According to PBEsol, the (103) surface of Sc4Zn [I4/mmm] has a work function Φ of 3.6 eV. According to r2SCAN, monoclinic HfMg2O4 [C2/m] has a ρ_calc of 5.42 g/cm^3, a decomposition energy (negative if stable) of 90 meV per atom and an E_coh of 6.26 eV per atom. According to HSEsol, cubic Cl6SeTl2 [Fm-3m] has a net magnetization of 0.0 μ_B/atom. At the r2SCANh level, Zn2SnGeN4 [Pmn21] shows an atomic volume of 12 A^3/atom. At the r2SCAN level, Zr2B [Cmcm] shows a net magnetization of 0.0 μ_B/atom. Experiment gives NPV3 (Cmcm) a resistivity of 340 μΩ cm (polycrystal, 300 K, DC four-probe). At the PBEsol level, anti-post-perovskite NPV3 shows an intrinsic resistivity at 300 K of 71 μΩ-cm. According to r2SCAN, orthorhombic NbRhSi [Pnma] has a phonon-limited resistivity at room temperature along the most conductive direction (r2SCAN, with any spin-orbit correction) of 42.51 μΩ-cm. According to r2SCAN, the (110) surface of Y2Cu2In [P4/mbm] has a surface energy of 1.3 J/m^2. According to r2SCAN+rVV10, the (10-13) face of hexagonal BaPbZn [P63/mmc] has a work function Φ of 3.0 eV. According to r2SCAN, tetragonal N5Sc4Ti [I4/mmm] has an optical transmission window width above the lowest-energy plasmon of 0.33 eV, a width of the hyperbolic energy window of 0.00 eV, a metric chroma (C*) of 8, a CIE 1976 lightness (L*) of 58.3, a redness (a*) of -6 and a b* (yellowness/blueness) of -5. According to r2SCAN, of the electrons alone, at long wavelengths, trigonal Ba4O9Ta2 [P-3c1] has an optical anisotropy Δn of 0.080 and an optical refractive index of 1.949. According to r2SCAN, orthorhombic Cd11Sr3 [Immm] has a ρ_calc of 6.84 g/cm^3, a decomposition energy (negative if stable) of -15 meV per atom, an E_coh of 1.53 eV per atom and a density of states at the Fermi level of 0.42 per eV per atom. According to strained cells' stresses (r2SCAN+rVV10), BiInS3 [P21/m] has a longitudinal elastic constant cl (input to AMSET) of 71 GPa. At the phonons at Γ and the response to a field (r2SCAN+rVV10) level, tetragonal CdHg2MgS4 [I-42m] shows an AMSET input static dielectric constant ε0 of 13.2 and an effective polar phonon energy of 22 meV. In the lab, O2Te (P212121) shows a volume of 15.23 Å³/atom (diffraction). According to rev-vdW-DF2, orthorhombic O2Te [P212121] has an atomic volume of 15 A^3/atom. At the r2SCAN level, the (10-1) face of monoclinic GaIn3N4 [Cm] shows a surface energy of 1.5 J/m^2. At the r2SCAN level, SrRuO3 [Pnma] shows a formation energy from the elements of -2.1 eV per atom. At the r2SCAN level, the (110) surface of CoNiGa2 [P4/mmm] shows a surface energy of 1.4 J/m^2. According to Boltzmann equation in r2SCAN+rVV10, with Be's mass set to 65, kesterite BeCu2Se4Sn (temperature: 300, grain: 20, mass of: Be, mass: 65.0) has a share of κ_lat due to interband phonon tunnelling at room temperature (r2SCAN, Boltzmann equation, mass substitution on one element) of 1.87 %, a Γ_4ph/Γ_total of heat-carrying phonons at room temperature (r2SCAN, BTE, mass of one element changed) of 11.7 %, a κ-weighted median phonon MFP at room temperature with mass substitution on one element (Boltzmann transport, r2SCAN meta-GGA) of 137.1 nm, a lattice thermal conductivity along the a axis at room temperature from the Boltzmann transport equation in r2SCAN with the atomic mass of one element changed of 6.30 W m⁻¹ K⁻¹, a b-direction κph at room temperature from the Peierls–Boltzmann equation at the r²SCAN level, with one element assigned a different atomic mass of 6.30 W m⁻¹ K⁻¹ and a κL along c at room temperature (r2SCAN BTE, mass of one atomic species changed) of 6.21 W m⁻¹ K⁻¹. At the BSE on r2SCAN level, orthorhombic S2Sc2Te [Immm] shows a X-ray linear dichroism (XLD) at the sulfur K edge of 0.13 Mb and a BSE depth of the lowest-energy S K-edge XAS peak below the CBM of -1.3 eV. At the HSE06 level, orthorhombic FeS2 shows a calculated bandgap energy of 2.2 eV. According to r2SCAN, monoclinic MgO9Zr4 [C2/m] has a ρ_calc of 5.36 g/cm^3, a decomposition energy (negative if stable) of 64 meV per atom and an E_coh of 7.14 eV per atom. At the r2SCAN+U level, cubic O4SiV2 [Fd-3m] shows a shear modulus μ of 109 GPa and a Young's modulus (Y) of 278 GPa. At the r2SCAN+rVV10 level, the (110) face of orthorhombic Cu2MgS2Se2Si [Pmn21] shows a surface energy of 0.5 J/m^2.